First-principles data

Pt<sub>3</sub>TeSe<sub>5</sub> in P3m1, under biaxial strain of +1.6% in the (0001) plane | rev-vdW-DF2 | volume per atom 21 Å³/atom
MgAl in R-3m, -3% uniaxial strain along [1-100] | PET-OMat-S (machine-learned potential) | volume per atom 19 Å³/atom
IrP<sub>2</sub> in P2<sub>1</sub>/c | r²SCAN | volume per atom 15 Å³/atom
Se<sub>2</sub>MoO<sub>9</sub> in Cmmm | PET-OMat-S (machine-learned potential) | volume per atom 13 Å³/atom
TiO<sub>2</sub> in Fd-3m | GGA-PBE | volume per atom 25 Å³/atom; vs measured: TiO2 (P42/mnm): volume = 10.39 Å³/atom (diffraction)
3C-SiC, -2.4% uniaxial strain parallel to [001] | GFN1-xTB (tight binding) | volume per atom 11 Å³/atom; vs measured: unstrained SiC (F-43m): volume = 10.35 Å³/atom (diffraction)
Al<sub>2</sub>RhLi in Fm-3m | optB88-vdW | volume per atom 14 Å³/atom; vs measured: volume = 13.35 Å³/atom (diffraction)
ordered ZnTe<sub>0.75</sub>S<sub>0.25</sub> in Cm | r²SCAN | volume per atom 26 Å³/atom